DFT results

compound; space group; system; theory; remark; V/N [Å3/atom]; measured
ReCo2Si; Fm-3m, #225; -; DFT (PBEsol); -; 11.7; -
C8H16N2O8S2; P-1, #2; P = 1.5 GPa; PET-MAD-S 1.6+D3(BJ) (machine-learned potential); -; 8.4; C8H16N2O8S2 (P-1) at ambient pressure: volume = 9.32 Å³/atom (295 K, diffraction)
In6Al3GaP10; Pm, #6; (100) plane strained biaxially by -3%; DFT (r2SCAN); -; 22.6; -
ScSe3; Cmcm, #63; -2.4% uniaxial deformation along [010]; r2SCAN+D3(BJ); -; 20.5; -
Co7Ni5; Pmm2; +3% uniaxial strain along [001]; DFT (PBEsol); -; 10.5; -
MgHg3SeSTe2; Cm; -; hybrid DFT (HSE06); doubtful: two programs disagree under PBEsol; 30.5; -
MnAu4Mg3; I4/mmm, #139; -; SevenNet-0 (machine-learned potential); -; 17.6; -
MgLaNi2Ga2; P-3m1, #164; (0001) plane strained biaxially by +0.8%; DFT (r2SCAN); -; 18.2; -
RhRuAl; Fmmm, #69; -; DFT (PBEsol); -; 14.3; -
lutetium oxyfluoride; R-3m, #166; -; SevenNet-0 (machine-learned potential); -; 12.4; -
ordered In0.75Ga0.25Se; R3m, #160; -; r2SCAN+D3(BJ); -; 28.2; -
hexagonal tungsten carbide; -; -; MACE-MPA-0 (machine-learned potential); -; 10.2; volume = 10.38 Å³/atom (diffraction)
Ni3ZnO7; R-3, #148; (0001) plane strained biaxially by +2%; PET-MAD-S 1.6 (machine-learned potential); -; 10.2; -
CdHg4SeTe4; Imm2, #44; -; DFT (r2SCAN); -; 34.3; -
MnAlPb; P4/nmm, #129; -; PET-OMat-S (machine-learned potential); -; 19.5; -
C2H6N4Se2; P2_1/c, #14; (001) plane strained biaxially by +1%; HSE06+D3(BJ); -; 11.3; -